DFT results

As measured, TlCl (Pm-3m) has a shear modulus of 9.2 GPa, a Young's modulus of 24 GPa, a Poisson's ratio of 0.33, a C11 of 40.1 GPa (single crystal) and a C12 of 15.5 GPa (cubic, single crystal, 298 K). Within rVV10, TlCl (Pm-3m) is found to have an isotropic shear modulus of 11.5 GPa, an isotropic Young's modulus of 30.6 GPa, an isotropic Poisson's ratio of 0.334, a stiffness matrix element C11 of 48.6 GPa, a stiffness matrix element C12 of 21.8 GPa and a stiffness matrix element C13 of 21.8 GPa.
In experiments on Fe2B (I4/mcm), the volume is 9.24 Å³/atom (diffraction). Within vdW-DF3-opt2, CuAl2-type iron hemiboride is found to have a V/N of 9 Å³ per atom.
A15 Nb3Pb was studied in r2SCANh, where its total magnetic moment per atom equals 0.2 Bohr magnetons per atom.
When Ce2O3 (P-3m1) is measured, the formation enthalpy is -1820 kJ/mol (A-type (hexagonal), 298.15 K). Ce2O3 (P-3m1) was studied in r2SCANh, where its formation enthalpy equals -3.8 eV atom⁻¹.
tetragonal Na2Ti2Sb2O (I4/mmm) was studied in HSE06+D3, where its formation enthalpy equals -1.2 eV atom⁻¹.
Within r2SCANh, rhombohedral K2Mg(CO3)2 (dipotassium magnesium dicarbonate) (R-3m) is found to have an isotropic shear modulus of 28.3 GPa, an isotropic Young's modulus of 74.1 GPa, an isotropic Poisson's ratio of 0.309, a stiffness matrix element C11 of 182 GPa, a stiffness matrix element C12 of 55.8 GPa and a stiffness matrix element C13 of 31.8 GPa.
Measurements on PtSi (Pnma) find a volume of 14.79 Å³/atom (diffraction). Within vdW-DF2, orthorhombic platinum monosilicide (Pnma) is found to have a V/N of 17 Å³ per atom.
In the lab, TiSi2 (Fddd) shows a = 4.8, b = 8.27, c = 8.55 Å (quoted from Rosenkranz and Frommeyer, on the paper's own axes). Within r2SCAN, C54-titanium disilicide is found to have a unit-cell edge length a of 4.777 angstrom, a b of 8.228 angstrom and a lattice parameter c of 8.523 angstrom.
Within HSEsol, cubic IrSn2 (Fm-3m) is found to have a formation enthalpy of -0.4 eV atom⁻¹.
Experimentally, Nd10OSe14 (I41/acd) has a = 15.598, c = 20.629 Å (293 K, diffraction). tetragonal Nd10OSe14 (I4_1/acd) was studied in r2SCAN+rVV10, where its unit-cell edge length a equals 15.652 angstrom and its lattice parameter c equals 20.690 angstrom.
Experiment gives RbH2PO4 (Fdd2) a volume of 13.04 Å³/atom (diffraction). Within r2SCANh, tetragonal RbH2PO4 (RDP) (I-42d) is found to have a V/N of 13 Å³ per atom.
Experiment gives H3PO4 (P21/c) a formation enthalpy of -1284.4 kJ/mol, or -1.664 eV/atom (298 K). Within HSE06, H3PO4 (P21/c) is found to have a formation enthalpy of -1.6 eV atom⁻¹.
Experiment gives SbSI (Pnma) a = 8.52, b = 4.1, c = 10.13 Å (diffraction, on the paper's own axes). Within r2SCAN, paraelectric antimony sulfide iodide is found to have a unit-cell edge length a of 8.894 angstrom, a b of 4.110 angstrom and a lattice parameter c of 10.460 angstrom.
Ni2HfGa (Fm-3m) was studied in HSE06+D3, where its total magnetic moment per atom equals 0.1 Bohr magnetons per atom.
Within r2SCAN+D3, cubic spinel zinc gallium oxide is found to have a V/N of 10 Å³ per atom.
Within PBE+D3, cubic rubidium hexaiodotellurate(IV) is found to have a formation enthalpy of -0.8 eV atom⁻¹.